First-principles data

Q: What does DFT (PBEsol) give for HfZrNi2Al2 (space group Amm2) (-1% biaxial strain in the (001) plane)?
A: The N(E) within ~0.4 eV of EF is 0.513 states/eV per atom, the strain energy is 2.621 meV atom⁻¹ and the avg. in-plane stress (+ = tension) is -2.781 GPa.

Task: estimate the PBE+U result for KNaNiF4 (space group P4/mmm).
Answer: cell volume per atom 14.5 Å³ per atom

Task: estimate the r2SCAN meta-GGA result for ordered Ta0.75Nb0.25NO (space group Cm) (+3% biaxial strain in the (001) plane, other dimensions held).
Answer: electron band mass 1.23 m₀

Task: estimate the DFT (PBEsol) result for ordered Mg0.5Zn0.5O (space group P3m1) (+3% biaxial strain in the (11-20) plane).
Answer: strain energy 12.08 meV atom⁻¹ and avg. in-plane stress (+ = tension) 5.708 GPa

Q: What does rev-vdW-DF2 give for cubic GeTe (space group Fm-3m)?
A: The heat of formation is -0.09 eV per atom.
Experimentally, GeTe (R3m) has a formation enthalpy of -49.6 kJ/mol (at 298 K).

Task: estimate the rev-vdW-DF2 result for AgPS3 (space group C2/m).
Answer: orientationally averaged effective hole mass (harmonic average) 1.265 m₀

Task: estimate the RPBE result for rock-salt scandium nitride.
Answer: bulk modulus B 191 GPa
Measurements on ScN (Fm-3m) find a bulk modulus of 221 GPa (powder, synchrotron XRD in a diamond anvil cell to 53.9 GPa).

Task: estimate the SevenNet-0 (machine-learned potential) result for Cd3Mg4O7 (space group Imm2) (remark: without LO-TO splitting).
Answer: highest optical phonon frequency at Γ 546 cm⁻¹

Q: What does DFT (PBEsol) give for dhcp silver (started as P63/mmc)?
A: The cell volume per atom is 16.7 Å³ per atom.
Experimentally, it has a volume of 18.04 Å³/atom (diffraction).

Q: What does DFT-LDA give for Si2GeO6 (space group C222) (+1% biaxial strain in the (001) plane)?
A: The a is 5.162 Å, the unit cell dimension b is 9.074 Å, the c is 5.575 Å, the theoretical density is 2.859 g/cm3, the average nearest-neighbor distance is 1.624 Å and the minimum distance from Si to its nearest neighbors is 1.609 Å.

Task: estimate the r²SCAN+rVV10 result for ZnSnS2 (space group P4/nmm) (at 2 GPa).
Answer: a 4.783 Å, c 7.872 Å, theoretical density 4.578 g/cm3 and average nearest-neighbor distance 2.529 Å

Q: What does bond-order (force field) give for ordered Cd0.25Zn0.75Te (space group Amm2) (+2.4% uniaxial strain along [001], other dimensions held)?
A: The strain energy is 3.329 meV atom⁻¹ and the uniaxial stress (+ tensile, − compressive) is 1.515 GPa.